Computed values

Au1 Ba1 Sc1 (No. 129) / r²SCAN / cell volume per atom: 30 Å³ per atom
Rh2 Si2 U1 (No. 69), neutral uranium-site vacancy, 30 atoms per supercell / SOGGA / average DOS within approximately ±0.4 eV of the Fermi level: 1.387 states/eV per atom / spin polarization ratio near the Fermi energy: 5.27 % / net magnetic moment of the simulation cell (spin only): 2.119 Bohr magnetons / maximum spin magnetic moment on a single atom: 1.801 Bohr magnetons
Sn3Ge3Se5Te (P3m1), Bi substituting for Sn (site 2 of 3), 1 in 9 / vdW-DF3-opt1 (remark: doubtful: it includes the strain energy of another functional's geometry) / ΔE_sub: 0.8 eV
Ag1 C1 Cr1 Y2 (No. 123), neutral chromium-site vacancy, 30 atoms per supercell / r²SCAN / mean outward displacement of first-shell atoms from the defect site: 0.138 Å / largest atomic shift in the host crystal: 0.138 Å
Sr2AuZn4Sn3 (C222), Co substituting for Zn (site 2 of 3), 1 in 12 / HSE06 / ΔE_sub: 0.1 eV
MgAuCu2 (I4/mmm), (100) surface, 7.7 Å film / HSEsol+SOC / calculated electronic band gap: 0.0 eV
Ba6IrPt (R-3) / vdW-DF-cx / average DOS within approximately ±0.2 eV of the Fermi level: 0.950 states/eV per atom
Au1 Cu4 Sn1 (No. 216), neutral tin-site vacancy, 24 atoms per supercell / HSEsol / average DOS within approximately ±0.4 eV of the Fermi level: 0.286 states/eV per atom
Pb1 S2 (No. 58) / evGW0@PBEsol / calculated electronic band gap: 1.0 eV
La2Zn4Al3Si (C222), Au substituting for Zn (site 2 of 3), 1 in 12 / PBEsol / ΔE_sub: -0.9 eV
SrZnAsF (P4/nmm), (100) surface, 8.1 Å film / LDA (remark: doubtful: it includes the strain energy of another functional's geometry) / E_surf: 0.8 J/m^2
B3 N2 P1 (No. 21), neutral antisite phosphorus on the boron sublattice (next to 3 N and 1 P), 24-atom cell, chemical potentials of the pure elements / HSE06 (remark: doubtful: it includes the strain energy of another functional's geometry) / energy of formation: 3.8 eV
Fe2 Ni6 Pd1(001) surface (No. 12), 7.1 Å thick / r²SCAN / magnetic moment: 1.2 Bohr magnetons per atom
Y6RuIn2 (P31m), Ge substituting for In, 1 in 6 / HSE06 (remark: doubtful: the cells may differ in a second way, such as a distortion that only some of them made, so their differences needn't come from the stated change) / ΔE_sub: -1.1 eV
ordered Cd₀.₂₅Zn₀.₇₅O (No. 4), neutral oxygen-site vacancy (site 3 of 4), 32 atoms per supercell / HSE06 / calculated width of the largest electronic gap close to E_F: 2.495 eV / calculated energy gap between occupied and unoccupied states: 2.495 eV; vs expt.: Cd0.25Zn0.75O (alloy, P63mc): band gap 2.46 eV (film, near-band-edge luminescence)
Hg5 Te7 Zn2 (No. 22), aluminum substitutional on mercury (site 1 of 3), on 1 of 10 sublattice sites / PET-OMAD-S (machine-learned potential) / ΔE_sub: -0.4 eV
Cu2 O8 Ru3(100) surface (No. 12), 14.1 Å thick / r2SCAN+rVV10 / E_surf: 0.6 J/m^2
B1 Mg1 O3 Rb1 (No. 198), neutral rubidium-site vacancy, 24 atoms per supercell / EV93 / net magnetic moment of the simulation cell (spin only): 1.001 Bohr magnetons / maximum spin magnetic moment on a single atom: 0.099 Bohr magnetons
Ba1 Pt4 Si4 (No. 87), lanthanum substitutional on barium, on 1 of 4 sublattice sites / PBEsol / ΔE_sub: 0.1 eV
Al2 Ni1 Sr1(11-20) surface (No. 166), 12.5 Å thick / r²SCAN / E_surf: 1.1 J/m^2
Ag2 Al2 La1(100) surface (No. 129), 11.0 Å thick / r2SCAN+D3(BJ)-ATM / average DOS within approximately ±0.2 eV of the Fermi level: 0.659 states/eV per atom
Pt5 S4 Se3 Te3 (No. 1), neutral platinum-site vacancy (next to 2 S, 2 Se and 2 Te), 30-atom cell, chemical potentials of the pure elements / r2SCAN+D3(BJ) (remark: doubtful: the cell, or its vacuum, may be too small for this result) / energy of formation: 2.2 eV
ordered CdS₀.₆Se₀.₄ (No. 5) / r²SCAN / lattice parameter a: 13.36 Å / length of lattice vector b: 5.979 Å / cell parameter along the c axis: 9.450 Å
Sr2BiSbO6 (R3) / LDA (remark: doubtful: it includes the strain energy of another functional's geometry) / alloy formation enthalpy from the R3 parent compounds SrBiO₃ and SrSbO₃: -131.9 meV/atom